{"formula": "KNaAsH", "sg": "P3m1", "xc": "BLYP", "computed VBM–CBM gap [eV]": 0.7}
{"formula": "Fr2PoCl4Br2", "sg": "I4/mmm", "case": "(101) facet, 12.4 Å thin film", "xc": "HSE12", "computed VBM–CBM gap [eV]": 4.2}
{"formula": "Ti2Pt2Se3STe4", "sg": "P1", "xc": "r2SCAN+rVV10", "computed VBM–CBM gap [eV]": 0.0}
{"formula": "Ca3FeN3", "sg": "Cmcm", "case": "(001) facet, 5.0 Å thin film", "xc": "PBEsol+DMFT", "computed VBM–CBM gap [eV]": 0.0}
{"formula": "Rb2ZrCl2I4", "sg": "C2/m", "case": "(001) facet, 19.2 Å thin film", "xc": "sX-LDA", "computed VBM–CBM gap [eV]": 2.5}
{"formula": "Be3SeS2", "sg": "C2/m", "xc": "DFT (LDA)", "computed VBM–CBM gap [eV]": 3.1}
{"formula": "BeZnS2", "case": "slab model of the (11-20) surface, ~7 Å thick ({110} of the parent cubic lattice), outermost S replaced by Se", "xc": "HSE03", "computed VBM–CBM gap [eV]": 3.8}
{"formula": "UPAs", "sg": "P4/nmm", "xc": "MVS", "computed VBM–CBM gap [eV]": 0.0}
{"formula": "ordered WS1.5Se0.5", "sg": "Cm", "case": "two-dimensional (2D) nanosheet, thickness of 2 layers", "xc": "r2SCAN+rVV10", "computed VBM–CBM gap [eV]": 1.3}
{"formula": "vanadium(IV) oxide", "sg": "Cmcm", "case": "(100) facet, 8.4 Å thin film", "xc": "DFT-HSE06", "remark": "doubtful", "computed VBM–CBM gap [eV]": 1.5, "measured": "bulk VO2 (phase not stated): band gap = 0.6 eV (approximate value)"}
{"formula": "IrCo2Pt", "sg": "R-3m", "case": "(11-20) facet, 6.6 Å thin film", "xc": "DFT-HSE06", "computed VBM–CBM gap [eV]": 0.0}
{"formula": "Ti5Te4", "sg": "I4/m", "case": "(110) facet, 21.4 Å thin film", "xc": "r2SCAN+SOC", "computed VBM–CBM gap [eV]": 0.0}
{"formula": "Zr3NbPd2", "case": "slab model of the (110) surface, ≈10-Å-thick layer, film plane {110} in the underlying cubic frame", "xc": "HISS", "computed VBM–CBM gap [eV]": 0.0}
{"formula": "SrMg2Zn2", "sg": "I4/mmm", "case": "(100) facet, 8.8 Å thin film", "xc": "HSEsol", "computed VBM–CBM gap [eV]": 0.0}
{"formula": "Ca2ScAl2Se6", "sg": "C2", "xc": "AM05", "computed VBM–CBM gap [eV]": 0.0}
{"formula": "La2PtPd", "sg": "R-3m", "xc": "HISS", "computed VBM–CBM gap [eV]": 0.0}
{"formula": "Ta4Nb5", "sg": "P-3m1", "xc": "DFT-r2SCAN", "computed VBM–CBM gap [eV]": 0.0}
{"formula": "AgIn", "sg": "P2_1/m", "case": "(100) facet, 13.0 Å thin film", "xc": "HISS", "computed VBM–CBM gap [eV]": 0.0}
{"formula": "Ba2TaN3", "sg": "C2/c", "case": "(001) surface, 13.2 Å film", "xc": "DFT-PBEsol", "computed VBM–CBM gap [eV]": 1.9}
{"formula": "LaSnSe", "sg": "P4/nmm", "case": "(100) facet, 4.2 Å thin film", "xc": "HSE12", "remark": "doubtful", "computed VBM–CBM gap [eV]": 0.8}
{"formula": "GaAl2N3", "sg": "C2/m", "xc": "HSEsol", "computed VBM–CBM gap [eV]": 4.2, "measured": "GaAl2N3 (alloy, P63mc): band gap = 4.87 eV (film, optical transmittance and reflectance)"}
{"formula": "Fe2PtNi", "sg": "R-3m", "case": "(10-10) facet, 4.5 Å thin film", "xc": "DFT-PBEsol", "computed VBM–CBM gap [eV]": 0.0}
{"formula": "AgCrTe2", "sg": "R-3m", "case": "(10-10) facet, 4.5 Å thin film", "xc": "DFT-HSE06", "computed VBM–CBM gap [eV]": 0.0}
{"formula": "SrRh2As2", "sg": "I4/mmm", "case": "(100) surface, 4.0 Å film", "xc": "DFT (LDA)", "computed VBM–CBM gap [eV]": 0.0}
{"formula": "ThRh2B2C", "sg": "I4/mmm", "xc": "DFT-r2SCAN", "computed VBM–CBM gap [eV]": 0.0}
{"formula": "TaCo2Ni", "sg": "I-4m2", "case": "(100) facet, 7.2 Å thin film", "xc": "DFT-r2SCAN", "computed VBM–CBM gap [eV]": 0.0}
{"formula": "Na2Tl3Br5", "sg": "C2/m", "case": "(100) facet, 12.7 Å thin film", "xc": "HSE03", "computed VBM–CBM gap [eV]": 3.5}
{"formula": "V12Zn3HgN2", "sg": "I4mm", "xc": "DFT-PBEsol", "computed VBM–CBM gap [eV]": 0.0}
{"formula": "Fe2Co3Ga", "sg": "P-3m1", "case": "(10-10) facet, 10.3 Å thin film", "xc": "DFT-HSE06", "computed VBM–CBM gap [eV]": 0.0}
{"formula": "Pt8Ge", "sg": "I4/mmm", "case": "(001) facet, 7.9 Å thin film", "xc": "SCAN+rVV10", "computed VBM–CBM gap [eV]": 0.0}
{"formula": "K2Li2HfSe4", "sg": "C2/m", "case": "(010) surface, 4.0 Å film", "xc": "DFT-HSE06", "computed VBM–CBM gap [eV]": 3.5}
{"formula": "Cu2InSn", "sg": "Pmc2_1", "xc": "HSEsol+SOC", "computed VBM–CBM gap [eV]": 0.0}